DFT results

- ZrSiS (P4/nmm), (001) plane strained biaxially by +0.5%: LDA atomic volume 16.3 Å3/atom; vs measured: unstrained ZrSiS (P4/nmm): volume 16.86 Å³/atom (diffraction)
- SC16 GaAs, at 2 GPa: revPBE atomic volume 22.1 Å3/atom; vs measured: GaAs (F-43m) at ambient pressure: volume 22.59 Å³/atom (diffraction)